DFT results

| crystal | symmetry | case | functional | remark | result | measured |
|---|---|---|---|---|---|---|
| CaMgFe$_4$O$_8$ | R3m | - | GGA-PBE | - | net magnetic moment 0.58 μB/atom | - |
| LaHfNO$_2$ | Imma | - | PW91 | doubtful: it includes the strain energy of another functional's geometry | formation energy -2.94 eV/atom | - |
| pyrite-type SnO$_2$ | - | - | HSE06@PBE | - | calculated band gap 2.42 eV | SnO2 (P42/mnm): band gap = 3.6 eV (300 K, optical) |
| W$_3$Fe | R$\bar{3}$m | - | GGA-PBE | - | volume 15.0 Å³/atom | - |
| ordered Ta$_{0.25}$Nb$_{0.75}$O$_2$ | Pmmm | biaxial ε$_∥$ = +1.5%, (001) plane | r²SCAN | - | density of states within about 0.4 eV of the Fermi level 0.460 states/eV per atom; mean in-plane stress, positive in tension 8.141 GPa | - |
| spinel Si$_3$N$_4$ | - | 8 GPa | GGA-PBE | - | lattice constant a 7.743 Å; density 4.014 g/cm³; mean distance to the nearest neighbour 1.805 Å; shortest distance from N to its first shell of neighbours 1.775 Å; longest distance from N to its first shell of neighbours 1.881 Å; change in volume -2.548 % | Si3N4 (spinel-type high-pressure modification, Fd-3m): a = 7.738 Å; Si3N4 (γ, spinel, Fd-3m) at ambient pressure: density = 4.03 g/cm³ |
| SnFCl | P4/nmm | - | vdW-DF2 | - | lowest optical phonon at the zone centre (negative if imaginary) 32.03 cm⁻¹ | - |
| Fe3Co3Mg2C2 | P4mm | - | r²SCAN | - | density of states within about 0.2 eV of the Fermi level 0.689 states/eV per atom; spin polarisation near the Fermi level -17.86 %; largest spin moment on one atom 2.328 μB | - |